DFT results

monoclinic Ag₂NiSn₄ [C2/m] by PBEsol => D(E) averaged from about 0.2 eV below to about 0.2 eV above EF 0.381 states/eV per atom, Voigt–Reuss–Hill shear modulus 29.50 GPa, Young's modulus (Voigt–Reuss–Hill average) 79.08 GPa, VRH Poisson's ratio 0.341, longitudinal wave speed cL in a polycrystal 3.779 km/s, polycrystalline transverse sound velocity 1.858 km/s
TiTaO4 [P21212] by r2SCAN => net magnetization 0.2 μ_B/atom
orthorhombic NbNi₂ [Immm] by BLYP => D(E) averaged from about 0.2 eV below to about 0.2 eV above EF 0.717 states/eV per atom, average vF 3.919 10⁵ m/s
tetragonal Ga₂In₄LaPt [P4/mmm] by r2SCAN => a-axis length 4.591 Å, cell length c 8.683 Å, theoretical density 8.462 g/cm³, mean NN distance 2.759 Å, shortest Ga nearest-neighbour distance 2.394 Å, longest Ga–neighbour distance in the first coordination sphere 2.394 Å
tetragonal AgKNa₂O₂ [I4/mmm] by RPA@r2SCAN (remark: doubtful: it includes the strain energy of another functional's geometry) => E_form -1.1 eV atom⁻¹
monoclinic ordered InHf₀.₅Zr₀.₅F₅ [Cm], at the lattice parameters of In₂ZrTiF₁₀ by r2SCAN (remark: doubtful) => hole conductivity effective mass (directional harmonic mean) 1.185 mₑ
tetragonal Pd₄Sb₄Zr₃ [I-42m] by PBEsol => hole conductivity effective mass (directional harmonic mean) 0.599 mₑ
monoclinic ReSSe₅Ti₂ [Cm] by r2SCAN+D3(BJ) => D(E) averaged from about 0.2 eV below to about 0.2 eV above EF 0.780 states/eV per atom
monoclinic Fe₃Ni₇ [C2/m] by PBEsol => atomic volume 11 Å³/atom
orthorhombic As₂BGa₂P [Imm2], biaxially strained by +3% in the (001) plane, cell otherwise fixed by evGW0@r2SCAN => calculated smallest direct gap 1.394 eV
orthorhombic NiOsPtRh [Pmmm], (010) in-plane biaxial strain of +2.4% by MACE-MPA-0 (machine-learned potential) => atomic volume 14 Å³/atom
orthorhombic HfMoTa₄ [Amm2] by MACE-MPA-0 (machine-learned potential) => Voigt–Reuss–Hill shear modulus 34.51 GPa, Young's modulus (Voigt–Reuss–Hill average) 97.38 GPa, VRH Poisson's ratio 0.411, longitudinal wave speed cL in a polycrystal 3.886 km/s, polycrystalline transverse sound velocity 1.513 km/s, θD from the mean sound velocity 193.7 K
tetragonal AgAl₄Co₃ [P4/mmm], pressure: 6 GPa by r2SCAN => D(E) averaged from about 0.2 eV below to about 0.2 eV above EF 0.438 states/eV per atom
monoclinic As₂BiLa₄Sb [P2/m], +2.4% strain along the [100] axis, no transverse cell relaxation by PBEsol => D(E) averaged from about 0.2 eV below to about 0.2 eV above EF 0.153 states/eV per atom, elastic strain energy 5.486 meV per atom, uniaxial stress (tension positive) 2.346 GPa
monoclinic S (sulfur) [P2₁/c] by rev-vdW-DF2 => atomic volume 24 Å³/atom; vs experiment: volume 24.30 Å³/atom (diffraction)
tetragonal Pb₂SnO₄ (lead-tin yellow type I) [I4/mmm] by HSE06 => theoretical density 9.363 g/cm³, a-axis length 4.076 Å, average Pb-site bond length (9 nearest neighbors) 2.791 Å